Calculated properties

PBE gives Cs$_2$Li$_2$SiO$_4$ [P$\bar{1}$, triclinic] (-3.6% biaxial strain parallel to (100), zero out-of-plane strain) a mean distance to the closest neighbouring atom of 1.995 Å, a d$_{min}$(O–first shell) of 1.632 Å and a maximum first-shell O–neighbour separation r$_{max}$ of 1.681 Å. PBE gives KLiTa$_2$O$_6$ [R3, rhombohedral] a hole eff. mass (directional harmonic avg.) of 1.677 mₑ. PET-OMat-S (machine-learned potential) gives DyFeCo4 [P-6m2] an arithmetic mean of the Voigt and Reuss shear moduli of 58.98 GPa, a VRH Young's modulus of 154.2 GPa, a stiffness matrix element C11 of 201.9 GPa, a stiffness matrix element C12 of 87.59 GPa, a stiffness matrix element C13 of 93.70 GPa and a stiffness matrix element C33 of 249.3 GPa. PBEsol predicts that Fe6Co5Ni [Cmmm] (+1% biaxial strain in the (001) plane, other dimensions held) has a density of states within about 0.4 eV of the Fermi energy of 0.943 states/eV per atom, a spin polarisation near the Fermi level of -66.54 %, a maximum atom-resolved spin moment of 2.739 Bohr magnetons, an E$_{strain}$ of 3.062 meV per atom and an avg. in-plane stress (+ = tension) of 4.273 GPa. PBEsol gives Ni$_4$CuAl$_3$ [P4/mmm, tetragonal] a theoretical bandgap of 0.0 eV. HSE06 gives Ca$_2$VN$_3$ [C2/c, monoclinic] (under biaxial strain of +2.25% in the (001) plane) a theoretical bandgap of 2.7 eV. rVV10 gives WZrSe$_4$ [P3m1, trigonal] a theoretical bandgap of 0.0 eV. PBEsol predicts that CsO3Cl [P21/m] (remark: without LO-TO splitting) has a highest Γ-point phonon frequency of 928 cm⁻¹. SevenNet-l3i5 (machine-learned potential) predicts that Ga4AlNAs4 [I-4m2] (remark: without LO-TO splitting) has a highest Γ-point phonon frequency of 377 cm⁻¹. LDA predicts that 1T-tin(IV) selenide has an average volume per atom of 24 Å³/atom. In experiments on SnSe2 (P-3m1), the volume is 25.74 Å³/atom (diffraction). HSE06 predicts that ScAl$_3$O$_6$ [R3, rhombohedral] has a theoretical bandgap of 7.2 eV. PBEsol gives Co3Pd4Ni3 [Cm] (-2.4% uniaxial strain along [100]) a density of states within about 0.2 eV of the Fermi energy of 1.171 states/eV per atom, a spin polarisation near the Fermi level of -74.48 %, a maximum atom-resolved spin moment of 1.926 Bohr magnetons, an E$_{strain}$ of 2.472 meV per atom and a tension-positive uniaxial stress of -2.622 GPa. PBEsol predicts that cesium silver antimony chloride double perovskite has a static dielectric constant ε$_0$ of 13. PBE0@PBE predicts that InAl$_3$As$_4$ [Amm2, orthorhombic] (under biaxial strain of -1.5% in the (010) plane) has a theoretical bandgap of 2.4 eV. rev-vdW-DF2 gives rock-salt LaS [Fm-3m] a density of states within about 0.2 eV of the Fermi energy of 0.595 states/eV per atom, a Fermi-surface average of v$_F$ of 6.692 10⁵ m/s, an unscreened plasma energy averaged over polarisation directions of 5.645 eV and a (ρλ)_avg over directions of 11.28 10⁻¹⁶ Ω m². EAM (force field) predicts that WMo [Cmmm, orthorhombic] (+4.5% biaxial strain parallel to (010), zero out-of-plane strain) (remark: without LO-TO splitting) has a highest Γ-point phonon frequency of 225 cm⁻¹.